First-principles data

1. Ga3P2As (I-4m2): r2SCAN+rVV10 calculated minimum direct energy gap 1.730 eV
2. osmium disulfide (Pa-3), lattice fixed to that of FeS2: GGA-PBE (remark: doubtful: the gap is so narrow that the bands may be crossed or inverted) calculated minimum direct energy gap 0.315 eV
3. lead fluoride (Fm-3m): PBE+SOC calculated minimum direct energy gap 4.425 eV [experiment: band gap 5.84 eV (298 K, reflectance)]
4. B2NP (P-4m2), -0.5% [001] uniaxial strain: GW (G₀W₀@PBEsol) calculated minimum direct energy gap 1.304 eV
5. TiSiC2 (R3m): HSEsol calculated minimum direct energy gap 2.201 eV
6. GaBPSb (P3m1): GW (G₀W₀@PBEsol) calculated minimum direct energy gap 1.516 eV
7. BiRbS2 (R-3m): GLLB-SC calculated minimum direct energy gap 3.074 eV
8. ordered In0.5Al0.5N (R3m): GGA-PBEsol calculated minimum direct energy gap 0.809 eV [experiment: In0.5Al0.5N (alloy, wurtzite, P63mc): optical gap 2.56 eV (film, sputtered on sapphire, degenerate n-type 10^20-10^21 cm-3, Burstein-Moss shifted)]
9. B3N2P (I-4m2), under biaxial strain of +1% in the (100) plane: optB88-vdW calculated minimum direct energy gap 1.782 eV
10. hexagonal-diamond germanium (P63/mmc), pressurized to 3 GPa: HSE calculated minimum direct energy gap 0.409 eV
11. B3 beryllium sulfide, +1% [110] uniaxial strain: GGA-PBEsol calculated minimum direct energy gap 5.485 eV
12. silica (Cc), pressurized to 6 GPa: HSE06@PBE calculated minimum direct energy gap 7.969 eV [experiment: SiO2 (P42/mnm) at ambient pressure: optical gap 8.75 eV (single crystal, 290 K, optical absorption threshold)]
13. ZnTe (F-43m): HSE06@PBE calculated minimum direct energy gap 2.212 eV [experiment: band gap 2.26 eV (bulk)]
14. Mg3STe2 (I-4m2): PBEsol+D3 calculated minimum direct energy gap 2.266 eV
15. cuprous oxide (Pn-3m): HSE03 calculated minimum direct energy gap 1.829 eV [experiment: band gap 2.12 eV (cuprite, simple cubic, 300 K, time-resolved two-photon photoemission)]
16. ordered Ga0.5Al0.5N (R-3m): DFT-LDA calculated minimum direct energy gap 2.246 eV
17. AlY2N3 (P-3m1): HSE calculated minimum direct energy gap 2.528 eV
18. cubic boron phosphide, [110], [001] shear strain component = +1.12%: GFN1-xTB (tight binding) calculated minimum direct energy gap 3.067 eV [experiment: BP (F-43m): smallest direct gap 4.25 eV (film, photo- and electroreflectance)]
19. β-beryllium oxide: GW (G₀W₀@PBE) calculated minimum direct energy gap 10.04 eV [experiment: BeO (P63mc): band gap 10.6 eV]
20. AlBaGeH (P3m1), pressurized to 8 GPa: GGA-PBE calculated minimum direct energy gap 1.311 eV
21. zinc-blende beryllium telluride: WC calculated minimum direct energy gap 3.622 eV [experiment: smallest direct gap 4.1 eV (298 K)]
22. rhombohedral KO3Nb (R3m): GGA-PBEsol calculated minimum direct energy gap 2.998 eV
23. rock-salt CsH (Fm-3m): GW (G₀W₀@PBE) calculated minimum direct energy gap 4.159 eV [experiment: band gap 4.4 eV (at zero pressure)]
24. B3 aluminum arsenide, under biaxial strain of +1.5% in the (110) plane: GGA-PBEsol calculated minimum direct energy gap 1.573 eV [experiment: unstrained AlAs (F-43m): smallest direct gap 3.1 eV (300 K, at Gamma)]